trigonal InAlAsSb (11-20) in P3m1, #156 (film thickness 8.5 Å) was studied in LDA, where its specific surface energy equals 0.45 J m⁻².
delta-titanium nitride (0 0 1) (film thickness 16.8 Å) was studied in PBEsol, where its work function φ equals 2.96 eV. In experiments on TiN (Fm-3m), the work function is 4.7 eV.
The (100) surface of theta-Al2O3 in C2/m (17.4 Å film) was studied in PBEsol, where its electron affinity χ equals 2.67 eV. Measurements on Al2O3 (amorphous) find an electron affinity of 3 eV.
Within PW91, Sb substituting for Si in Pt4GeSi in C2/m (1 in 4) is found to have a mean density of states in a window of roughly ±0.4 eV centred on E_F of 0.278 states/eV per atom.
Within LDA, a 2D slab of tetragonal CuSnO₂ in P4mm, #99 (2 monolayers) is found to have a cleaving energy of 0.24 J m⁻².
Bi on the W site in trigonal Ta₂WMo₂C₅ in P3m1, #156 (1-in-4 replacement) was studied in PBE (remark: doubtful: it includes the strain energy of another functional's geometry), where its energy of substitution equals 7.25 eV.
Within PBE, rhombohedral ScGaO₃ (11-20) in R3c, #161 (film thickness 7.8 Å) is found to have a computed energy gap of 2.69 eV.
hexagonal W₂CSi in P6₃/mmc, #194 was studied in PBEsol, where its mean density of states in a window of roughly ±0.4 eV centred on E_F equals 0.533 states/eV per atom.
trigonal Pb₂SSe (11-20) in P3m1, #156 (film thickness 8.4 Å) was studied in LDA, where its ionisation energy equals 4.68 eV.
Within SevenNet-0 (machine-learned potential), tetragonal TiCoNiSi₂ in I-4m2, #119 is found to have a volume of 12.9 A^3/atom.
Within PBE+D3(BJ), a 2D slab of orthorhombic SrHfTe₆ in Amm2, #38 (1 layer thick) (remark: doubtful) is found to have a work function φ of 5.02 eV.
orthorhombic Ga₃PAsSb (0 1 0) in Imm2, #44 (film thickness 8.1 Å) was studied in PET-OMAD-S (machine-learned potential), where its specific surface energy equals 0.61 J m⁻².
Sb on the Pb site in trigonal TiPbS₂Se₂ in P3m1, #156 (1-in-4 replacement) was studied in rev-vdW-DF2, where its lattice constant a equals 3.679 Å, its lattice constant c equals 11.89 Å, its average bond length at the dopant site (6 nearest neighbors) equals 2.628 Å and its relative change in mean atomic volume equals -0.113 %.
Within PBE+D3(BJ), a sheet of Bi3Se4 in R-3m (2 layers) (remark: doubtful) is found to have a cleaving energy of 0.40 J m⁻².
Within r2SCAN, orthorhombic Fe₂CoNi (1 0 0) in Imm2, #44 (film thickness 7.4 Å) is found to have a total magnetic moment per atom of 2.10 Bohr magnetons per atom.
Within HSE06, a 2D slab of Ni₂Ga₂S₄BrCl₃ (remark: doubtful: a missing or small moment may come from starting with too little spin, or none) is found to have a total magnetic moment per atom of 0.00 Bohr magnetons per atom.
Within MACE-MPA-0+D3(BJ) (machine-learned potential), InAlO3 in R3c is found to have a wavenumber of the lowest-lying optical phonon at the Brillouin zone centre (negative if imaginary) of 140.2 cm⁻¹.
KCoMnAs2 in I-4m2 was studied in PET-OMat-S (machine-learned potential), where its second-order elastic constant C44 equals 20.40 GPa.
Within r2SCAN, a 2D slab of monoclinic MgP₂TiS₆ in C2, #5 (1 layer thick) (remark: not the ground state; doubtful: it includes the strain energy of another functional's geometry) is found to have a cleaving energy of 0.00 J m⁻².
A 2D slab of hexagonal indium monosulfide in P6₃/mmc, #194 (3 monolayers) was studied in PBE+D3(BJ), where its cleaving energy equals 0.30 J m⁻².
Within r2SCAN, orthorhombic Fe₄Co₆MnPdNi₄ in Fmmm, #69 is found to have a total magnetic moment per atom of 1.81 Bohr magnetons per atom.
rhombohedral HgZnS₂ in R3m, #160 was studied in HSE06, where its computed widest band gap in the vicinity of the Fermi level equals 1.287 eV and its computed gap between the highest occupied and lowest unoccupied levels equals 1.287 eV.
Within r2SCAN, rhombohedral copper gallium telluride (11-20) in R-3m, #166 (film thickness 8.1 Å) (remark: doubtful: it includes the strain energy of another functional's geometry) is found to have a specific surface energy of 0.36 J m⁻².
Within PBEsol, rhombohedral Na₃LiTa₄O₁₂ in R32, #155 is found to have a computed energy gap of 2.83 eV.
Within PBE+D4, rhombohedral Al₅P₂As₃ (11-20) in R3m, #160 (film thickness 6.0 Å) is found to have a computed energy gap of 0.36 eV.
Within PBE, hexagonal MoPH in P-6m2, #187 is found to have a lattice constant a of 3.037 Å, a lattice constant c of 8.470 Å, a density ρ of 6.279 g/cm³, a mean NN distance of 2.121 Å and a shortest nearest-neighbor distance of 1.750 Å.
orthorhombic PdPtGe₂ (1 0 0) in Pmn2₁, #31 (film thickness 7.3 Å) was studied in PBEsol, where its specific surface energy equals 1.41 J m⁻².
Within PBEsol, monoclinic Al₃GaTe₂Se₂ in C2, #5 is found to have a mean density of states in a window of roughly ±0.4 eV centred on E_F of 0.110 states/eV per atom.
rhombohedral NiCoSi₄ (11-20) in R-3m, #166 (film thickness 5.7 Å) was studied in PBE, where its work function φ equals 4.87 eV.
Within PBEsol, fcc platinum (1 1 0) (film thickness 5.6 Å) (remark: doubtful: it includes the strain energy of another functional's geometry) is found to have a specific surface energy of 2.32 J m⁻². When Pt (Fm-3m) is measured, the mean surface energy is 2.49 J/m² (by extrapolating the liquid's surface tension to 0 K).
Within PBE+D3(BJ), rhombohedral In₄SiGe₃O₁₄ in R-3m, #166 (remark: doubtful: it includes the strain energy of another functional's geometry) is found to have an excess enthalpy over a mechanical mixture of Fd-3m In₂Ge₂O₇ and Fd-3m In₂Si₂O₇ of -0.673 meV/atom.
Within PBEsol, the (10-10) surface of Hf2ZrCN2 in P-3m1 (11.2 Å film) is found to have a specific surface energy of 3.10 J m⁻².